crystal & symmetry & system & theory & remark & result & observed \\
\hline
beta-LuBO₃ & - & biaxial ε_∥ = +2%, (0001) plane & DFT-r2SCAN & - & hole effective mass (harmonic mean over directions) 1.363 m_e; average in-plane stress (tensile positive) 5.607 GPa & - \\
LuFe2Al10 & Cmcm & - & DFT-PBE & - & volume per atom 15 Å^3/atom & - \\
In2AlGaO6 & R3 & -2% biaxial strain in the (0001) plane & PET-OMat-S (machine-learned potential) & - & strain energy 10.99 meV/atom; average in-plane stress (tensile positive) -8.184 GPa & - \\
GeSb₂S₄ & R3m & cell parameters taken from GeSb₂Se₄ & r²SCAN+rVV10 & doubtful & electronic density of states near the Fermi level (within about 0.2 eV) 0.075 states/eV per atom & - \\
YScGaN₃ & Imm2 & - & GLLB-SC & - & calculated direct gap E_g,dir 3.201 eV & - \\
SnSiO₄ & Pnc2 & - & DFT-PBEsol & - & CBM effective mass 0.27 m_e & - \\
La₃FeAl₂O₉ & P4/mmm & biaxial ε_∥ = -3.6%, (001) plane & DFT-PBEsol & - & electronic density of states near the Fermi level (within about 0.4 eV) 0.146 states/eV per atom; DOS spin polarization near E_F -37.42 %; highest spin magnetic moment among all atomic sites 1.884 μB; strain energy 40.71 meV/atom; average in-plane stress (tensile positive) -17.88 GPa & - \\
TaW & Imma & - & DFT-PBE & - & electronic density of states near the Fermi level (within about 0.2 eV) 0.693 states/eV per atom; mean Fermi velocity ⟨v_F⟩ 5.680 10⁵ m/s; Voigt–Reuss–Hill shear modulus 89.82 GPa; E_VRH 240.2 GPa; VRH Poisson's ratio 0.337; longitudinal wave speed c_L in a polycrystal 4.540 km s⁻¹ & - \\
L10 FeNi & - & biaxial ε_∥ = +2%, (001) plane & AM05 & - & volume per atom 11 Å^3/atom & unstrained FeNi (P4/mmm): volume 11.49 Å³/atom (diffraction) \\
MgZn5O6 & P31m & -2.25% biaxial strain in the (0001) plane & DFT-PBE & - & calculated band-gap energy 1.1 eV & - \\
ScTlMo2O8 & P-3m1 & - & GLLB-SC & doubtful & CBM effective mass 1.95 m_e & - \\
MnFeAs & P4/nmm & - & DFT (LDA) & - & net magnetic moment μ 0.0 μB/atom & - \\